Simulation summary

LDA gives the (11-20) surface plane of CSi$_3$ [P3m1] (film 10.1 angstroms in thickness) (remark: doubtful: it includes the strain energy of another functional's geometry) a surface energy of 0.75 J/m2. PBE0 gives Ge3Si3N8 [C2] a calculated widest gap near the Fermi level of 5.045 eV and a calculated gap between filled and empty levels of 5.045 eV. PBE gives the (11-20) surface plane of ordered Cd$_{0.5}$Hg$_{0.5}$Te [R3m] (film 9.2 angstroms in thickness) an ionization energy of 5.03 eV. PBEsol predicts that ordered Si$_{0.5}$Ge$_{0.5}$ [R3m] ((0001) biaxial strain ε = +2.4% (a {111} plane of the underlying cubic structure)) has a lattice constant a of 8.044 Å and a lattice constant c of 9.537 Å. SevenNet-0 (machine-learned potential) predicts that the (100) surface plane of SrAg$_2$Si$_2$ [I4/mmm] (film 8.6 angstroms in thickness) has a surface energy of 0.70 J/m2. r²SCAN predicts that a substitutional phosphorus impurity at the oxygen site (next to 1 W) in ordered Mo$_{0.5}$W$_{0.5}$O$_3$ [P4mm] (4.17% P doping, +1.5% biaxial strain in the (001) plane) (remark: doubtful: the moment doesn't fit the electron count, so bands are partly filled on this k-mesh) has a net spin moment of the cell of 2.124 μB and a largest spin moment on one atom of 0.750 μB. LDA predicts that the (0001) surface plane of KMo$_3$Te$_3$ [P6$_3$/m] (film 11.4 angstroms in thickness) (remark: doubtful: it includes the strain energy of another functional's geometry) has a surface energy of 0.93 J/m2. PBE predicts that a neutral vacancy on the tantalum sublattice in tantalum disilicide (TaSi$_2$) [P3$_1$12] (in the silicon-rich limit, using a cell of 27 atoms) has a defect formation energy of 1.96 eV. r²SCAN predicts that the (001) surface plane of rock-salt calcium selenide (film 5.9 angstroms in thickness) has an electron affinity of 2.25 eV. Experiment gives CaSe (Fm-3m) an electron affinity of 2.32 eV (temperature dependence of conductivity and thermionic emission). vdW-DF-cx gives CaCu5-type YNi$_5$ a net moment of 0.20 μB/atom. MACE-MPA-0 (machine-learned potential) predicts that luzonite-type In$_{0.25}$Ga$_{0.75}$P has a bulk modulus of 78 GPa. PBE gives a neutral vacancy on the zirconium sublattice in ZrGa$_3$ [C2/m] (32-atom supercell) a mean outward shift of the defect site's first shell of neighbours of -0.087 Å and a largest shift of a host atom of 0.172 Å. PBE+D3(BJ) gives MoSeTe [P6$_3$mc] a lowest optical phonon at the zone centre (negative if imaginary) of 31.33 cm⁻¹. PBE predicts that a substitutional selenium impurity at the antimony site in K$_3$Au$_3$Sb$_2$ [R-3m] (1 of 8 replaced) has a lattice constant a of 6.379 Å, a lattice constant c of 21.59 Å, a mean distance from the doped site to its 3 nearest neighbours of 2.707 Å and a change in volume per atom of -1.018 %. LAK predicts that a substitutional oxygen impurity at the nitrogen site in HfMoN$_2$ [P-6m2] (1 of 18 replaced) has a density of states within about 0.4 eV of the Fermi level of 0.275 states/eV per atom. PET-MAD-S 1.6 (machine-learned potential) predicts that a neutral vacancy on the niobium sublattice in cubic niobium carbide (in the niobium-rich limit, using a cell of 32 atoms) has a defect formation energy of 4.10 eV.